DFT results

- ordered W0.5Mo0.5OS(0 1 2) (space group Pmc21): r2SCAN+rVV10 (remark: may be polar) surface energy 1.30 J/m²
- LaRu3C (space group Pm-3m), (210) surface: r2SCAN+rVV10 work function 3.72 eV
- Zn2AsI (space group Pna21), (110) surface: r²SCAN surface energy 0.30 J/m²
- Li3Al2Ge3 (lithium aluminum germanide) (space group P63/mcm): r²SCAN calculated band gap 0.00 eV
- Ir3Ge7 (space group Im-3m), (111) surface: r²SCAN work function 4.41 eV
- Zr3TiO8 (space group I-42m), (112) surface: r2SCAN+rVV10 surface energy 1.57 J/m²
- trigonal barium disilicide (space group P-3m1): PBEsol with the coupling to phonons Sommerfeld coefficient γ 3.38 mJ/(mol K²)
- AsS2 (space group P21): HSE06 calculated band gap 2.06 eV
- Sc2ReTc3 (space group P63/mmc): r²SCAN logarithmic mean energy of the phonons that couple in r2SCAN 14.2 meV, London penetration depth without defects in r2SCAN 64 nm, coherence length without defects 17 nm, spread of the superconducting gap over the Fermi surface in r2SCAN 57 %, product of λ and the phonons' mean square energy in r2SCAN 350 meV²
- Tl3TmF6 (thallium thulium fluoride) (space group P21/c): G0W0 from r2SCAN (remark: 4f levels left out) calculated least direct gap by G0W0, before the exciton 6.74 eV
- TlSbSeS (space group P-1), (001) surface: r2SCAN+rVV10 surface energy 0.28 J/m²
- Cu2Be3Te4 (copper beryllium telluride) (space group P-4m2): r2SCAN+rVV10 volume 21.1 Å³ per atom
- ordered K0.75Li0.25Si (space group Pnma): r²SCAN bulk modulus 20 GPa
- AlSi8As (space group R3m): HSE06 with spin-orbit coupling where it matters, over all directions electron effective mass 0.31 electron masses
- AlSeBr (space group R3m): HSE06+D3 volume 26.4 Å³ per atom
- L12 lanthanum tristannide: r2SCAN+rVV10 volume 27.2 Å³ per atom; vs lab value: volume = 27.34 Å³/atom (diffraction)